Experiment gives FeSO4·H2O (C2/c) a volume of 10.12 Å³/atom (298 K, diffraction). r2SCAN+rVV10 gives szomolnokite (FeSO4·H2O) (space group C2/c) a V/N of 9.9 A^3/atom.

As measured, AgInSe2 (I-42d) has a volume of 27.00 Å³/atom (diffraction). SCAN gives chalcopyrite AgInSe2 (space group I-42d) a V/N of 27.8 A^3/atom.

In experiments on NiSO4·H2O (C2/c), the volume is 9.50 Å³/atom (193 K, diffraction). r2SCANh predicts that dwornikite (NiSO4·H2O) has a V/N of 9.5 A^3/atom.

As measured, KFeO2 (Pbca) has a volume of 15.55 Å³/atom (diffraction). revPBE+D3 predicts that potassium monoferrite (space group Pbca, orthorhombic) has a V/N of 15.7 A^3/atom.